Calculated properties

CdI$_{2}$, 2D slab, untwisted bilayer, I over a subsurface I site of the other layer | HSE06@PBE | theoretical smallest direct gap 3.405 eV
Ti$_{4}$Al$_{2}$CN (P$\bar{3}$m1), m/n superlattice, m = 1, n = 1 | r²SCAN | density of states within about 0.4 eV of the Fermi level 0.406 states/eV per atom
BiSbSeTe$_{2}$, 2D slab, two monolayers in the same orientation, tellurium above antimony | r²SCAN+rVV10 (remark: doubtful) | ionization energy 5.0 eV
Ag2Ga2SeSTe2 (P3m1), 1 + 1 superlattice | GGA-PBEsol | formation energy -0.2 eV per atom
zinc-blende GaP (F-43m) | r²SCAN | bulk modulus 91 GPa; vs observed: bulk modulus = 88.7 GPa
Ge$_{2}$NbSiC$_{2}$Sn$_{2}$ (P3m1), m/n superlattice, m = 1, n = 1 | PW91 | density of states within about 0.4 eV of the Fermi level 0.507 states/eV per atom
matlockite-type BaFBr (P4/nmm) | GGA-PBE | density 5.006 g/cm³ | mean distance to the nearest neighbour 2.941 Å | lattice constant a 4.541 Å | lattice constant c 7.601 Å | mean distance from Br to its 18 nearest neighbours 3.846 Å; vs observed: density = 4.96 g/cm³ (291 K), a = 4.508 Å
cubic perovskite caesium cadmium fluoride | PET-MAD-S 1.6 (machine-learned potential) | volume 18 Å³ per atom
HfO$_{2}$ (Pca2$_{1}$) | PET-OMAD-S+D3(BJ) (machine-learned potential) | volume 11 Å³ per atom; vs observed: HfO2 (P21/c): volume = 11.53 Å³/atom (diffraction)
TaVNb$_{2}$As$_{2}$P$_{2}$ (Pmn2$_{1}$), m/n superlattice, m = 2, n = 2 | PET-OMAD-S (machine-learned potential) | volume 16 Å³ per atom
GeSb2S4, sheet, two layers, turned 180°, S over Sb | LDA (remark: doubtful) | work function 5.0 eV
CuAu-ordered Al$_{0.5}$Ga$_{0.5}$N, m/n superlattice, m = 1, n = 1 | GGA-PBE | electron effective mass 0.24 electron masses
Mg$_{3}$O$_{2}$Se (P$\bar{3}$m1) | SevenNet-l3i5 (machine-learned potential) | volume 13 Å³ per atom
NbMoS$_{4}$ (P$\bar{6}$m2) | PBE+D3(BJ) | lattice constant a 3.224 Å | lattice constant c 11.95 Å | density 4.897 g/cm³ | mean distance to the nearest neighbour 2.432 Å | mean distance from S to its 3 nearest neighbours 2.432 Å
Ru$_{2}$IrNi (I4/mmm) | GGA-PBE | density 14.13 g/cm³ | mean distance to the nearest neighbour 2.625 Å | lattice constant a 3.712 Å | lattice constant c 7.727 Å | mean distance from Ni to its 12 nearest neighbours 2.661 Å
Ag$_{2}$InGaSe$_{4}$ (P222$_{1}$), m/n superlattice, m = 2, n = 2 | r²SCAN | hole mass (harmonic mean over directions) 0.211 m_e
BaLaSi$_{4}$ (P6/mmm) | GGA-PBEsol | volume 23 Å³ per atom
1T-HfS$_{2}$ (P$\bar{3}$m1) | PBE+D3(BJ) | theoretical band gap 0.8 eV; vs observed: band gap = 2.02 eV (300 K, transmittance and thermoreflectance)
Ag$_{3}$Au$_{3}$Sn$_{2}$ (P$\bar{6}$m2) | PET-OMAD-S (machine-learned potential) | volume 18 Å³ per atom
SnS$_{2}$, 2D slab | r²SCAN+D3(BJ) | ionization energy 7.1 eV
ordered MoS$_{1.5}$Se$_{0.5}$ (P3m1) | HSE06@PBE | theoretical band gap 1.2 eV; vs observed: MoS1.5Se0.5 (alloy, P63/mmc): optical gap = 1.79 eV (1 layer, photoluminescence)
NbS$_{2}$, 2D slab | vdW-DF-cx | work function 6.2 eV
hexagonal FeTe (P63/mmc) | GGA-PBE | density of states within about 0.4 eV of the Fermi level 0.871 states/eV per atom | spin polarisation near the Fermi level -16.99 % | largest spin moment on one atom 1.498 μB; vs observed: FeTe (P4/nmm): ordered moment = 2 μB (for Fe, approximate, slightly off-stoichiometric)
TaSnSe$_{2}$S$_{2}$ (P2/m), m/n superlattice, m = 2, n = 2 | PBE+D3(BJ) | mean distance from Se to its 3 nearest neighbours 2.679 Å | mean distance from S to its 3 nearest neighbours 2.560 Å